Computed values

PBEsol gives GeSn [Pmna] a cell volume per atom of 28.5 A^3/atom.
SevenNet-0 (machine-learned potential) predicts that Sn$_{2}$NaAgF$_{6}$ [R3, No. 146] has a cell volume per atom of 16.4 A^3/atom.
PET-MAD-S 1.6 (machine-learned potential) gives MgBaAsH [P4/nmm, No. 129] a cell volume per atom of 23.2 A^3/atom.
SevenNet-l3i5 (machine-learned potential) gives Nb2Ti2CN3 [Pm] a cell volume per atom of 10.8 A^3/atom.
MACE-MPA-0 (machine-learned potential) gives PdSrSb [P$\bar{6}$m2, No. 187] a cell volume per atom of 27.3 A^3/atom.
MACE-MPA-0 (machine-learned potential) predicts that InPdPtSc [F$\bar{4}$3m, No. 216] (under biaxial strain of -3.6% in the (111) plane) has a cell volume per atom of 17.2 A^3/atom.
PBEsol gives V$_{2}$TiBaO$_{8}$ [C2/m, No. 12] a cell volume per atom of 15.2 A^3/atom.
r2SCAN predicts that InZnSm$_{2}$ [P4/mmm, No. 123] has a cell volume per atom of 27.9 A^3/atom.
LDA predicts that MgCdZn2Se2S2 [C2] (-1.5% biaxial strain in the (001) plane) has a cell volume per atom of 22.4 A^3/atom.
WC predicts that Ti2NbSi2 [P4/mbm] (+3% uniaxial strain along [110]) has a cell volume per atom of 15.4 A^3/atom.
rSCAN gives Ba2AlTaO6 [Fm-3m] a cell volume per atom of 12.6 A^3/atom.
Experiment gives unstrained YSi2 (P6/mmm) a volume of 17.71 Å³/atom (diffraction). r2SCAN gives hexagonal YSi$_{2}$ (+1.2% uniaxial deformation along [1$\bar{1}$00]) a cell volume per atom of 19.0 A^3/atom.
PBEsol predicts that Ca2Ga2In [Immm] has a cell volume per atom of 24.2 A^3/atom.
SevenNet-0 (machine-learned potential) gives Al$_{2}$ZnW [I$\bar{4}$m2, No. 119] a cell volume per atom of 14.7 A^3/atom.
PBEsol gives InY$_{2}$MgO [P4/mmm, No. 123] a cell volume per atom of 21.4 A^3/atom.
PBEsol gives In$_{2}$ZnS$_{2}$Se$_{2}$ [P1, No. 1] (P = 4 GPa) a cell volume per atom of 22.8 A^3/atom.